When the (11-20) facet of sodium bismuth sulfide (R-3m) (t_film = 6.0 Å) is calculated with WC, the computed minimum direct band gap is 0.495 eV. As measured, NaBiS2 (alloy, Fm-3m) has a band gap of 1.4 eV (nanostructure, optical absorption).
We ran HSE06@PBE on a sheet of Zr3Se2S4 (P-1) (1 layer) and found that its computed minimum direct band gap is 2.521 eV.
We ran LDA on a two-dimensional structure of 6H-cadmium iodide (P3m1) (4 layers thick) and found that its computed minimum direct band gap is 2.278 eV. In the lab, CdI2 (P63mc) shows a smallest direct gap of 3.8 eV (at an unstated temperature, by optical reflectivity, on a single crystal).
We ran HSE06@PBE on the (110) facet of GeSiO₄ (I4₁md) (t_film = 4.3 Å) and found that its computed minimum direct band gap is 4.995 eV.
We ran HSEsol on a film with its surfaces parallel to the (11-20) planes of thallium bismuth telluride (thickness ≈ 11 Å, Lu substituted for the outermost Bi) and found that its computed minimum direct band gap is 1.120 eV.
We ran HSEsol on the (11-20) facet of SnSi₅ (tin silicide) (P3m1) (hydrogen-terminated film, 4.0 Å thick) and found that its computed minimum direct band gap is 2.739 eV.
We ran HSE on a sheet of Sc2Ge2Se5 (P-3m1) (2 layers) and found that its computed minimum direct band gap is 1.278 eV.
When CdInAlO4 (R3m) is calculated with PW91, the computed minimum direct band gap is 1.048 eV.
When the (001) facet of HfSnO₄ (hafnium tin oxide) (P2/c) (t_film = 10.6 Å) is calculated with PBE+rVV10L, the computed minimum direct band gap is 2.119 eV.
We ran revTPSS on a two-dimensional structure of ZrSn₃Se₈ (zirconium tin selenide) (P-3m1) (2 layers thick) and found that its computed minimum direct band gap is 0.388 eV.
When BeZnSe₂ (beryllium zinc selenide) (I-42d) is calculated with HSE06@PBE, the computed minimum direct band gap is 3.395 eV.
When gamma-indium sulfide is calculated with HSE06@PBE, the computed minimum direct band gap is 1.853 eV. Experimentally, In2S3 (β, tetragonal, spinel type, I41/amd) has a smallest direct gap of 2.03 eV.
We ran HSE on anhydrite (calcium sulfate) (Cmcm) and found that its computed minimum direct band gap is 8.616 eV.
When the (10-10) surface of 2H-SiC (P63mc) (10.7 Å film, hydrogen-capped) is calculated with HSE, the computed minimum direct band gap is 4.055 eV. As measured, bulk SiC (cubic, F-43m) has a smallest direct gap of 6.0 eV (300 K).
We ran GGA-PBEsol on the (11-20) surface of Hg2SeTe (P3m1) (8.8 Å film) and found that its computed minimum direct band gap is 0.797 eV.
When a film with its surfaces parallel to the (11-20) planes of cadmium sulfide (thickness: approx. 8 Å) is calculated with HSE06@PBE, the computed minimum direct band gap is 2.687 eV.